{"formula": "ThSi", "sg": "P63/mmc", "case": "started as NiAs type", "xc": "r2SCAN meta-GGA", "ΔEf [eV atom⁻¹]": -0.4, "experiment": "ThSi (orthorhombic, Pnma): formation enthalpy -128 kJ/mol, or -0.6633 eV/atom (298 K)"}
{"formula": "ZnS", "sg": "P63mc", "case": "on the lattice of ZnSe", "xc": "HSE06@PBE", "calculated direct gap Eg,dir [eV]": 2.442, "experiment": "unstrained ZnS (F-43m): band gap 3.7 eV (295 K, optical transmission)"}
{"formula": "Ru5Rh intermetallic", "sg": "C2/m, monoclinic", "case": "(001) plane strained biaxially by +0.8%", "xc": "DFT (PBEsol)", "average DOS within approximately ±0.2 eV of the Fermi level [states/eV per atom]": 1.052, "E(ε) − E(0) [meV per atom]": 3.553, "average in-plane stress (tensile positive) [GPa]": 5.834}
{"formula": "NbWTa2S3Te3Se2", "sg": "P3m1, trigonal", "case": "(0001) plane strained biaxially by -1%", "xc": "rVV10", "V/N [Å³/atom]": 23}
{"formula": "TiWCo4 intermetallic", "sg": "Pmma, orthorhombic", "xc": "DFT (PBEsol)", "V/N [Å³/atom]": 12}
{"formula": "PtAs2", "sg": "Pa-3", "xc": "DFT (PBEsol)", "V/N [Å³/atom]": 18, "experiment": "volume 17.70 Å³/atom (diffraction)"}
{"formula": "Sn2SiGeS8", "sg": "Pmmm, orthorhombic", "xc": "MACE-MPA-0 (machine-learned potential)", "remark": "without LO-TO splitting", "ω_max(Γ) [cm⁻¹]": 348}
{"formula": "ZrHfSiGe", "sg": "Pmmm, orthorhombic", "case": "keeping the ZrTiSiGe lattice", "xc": "DFT (PBEsol)", "average DOS within approximately ±0.2 eV of the Fermi level [states/eV per atom]": 0.397, "average Fermi velocity [10⁵ m/s]": 5.096}
{"formula": "Al2Se3", "sg": "Cc", "xc": "DFT (PBEsol)", "hole effective mass (harmonic mean over directions) [mₑ]": 1.040}
{"formula": "AlGaN2 (aluminum gallium nitride)", "sg": "P3m1, trigonal", "xc": "TASK", "average electron effective mass [mₑ]": 0.25}
{"formula": "SiC", "sg": "P6_3/mmc, hexagonal", "xc": "non-SCC DFTB (tight binding)", "V/N [Å³/atom]": 12, "experiment": "SiC (R3m): volume 10.35 Å³/atom (diffraction)"}
{"formula": "MnSnNBi", "sg": "P3m1, trigonal", "xc": "DFT (PBEsol)", "remark": "not the ground state", "total magnetic moment per atom [μB per atom]": 1.0}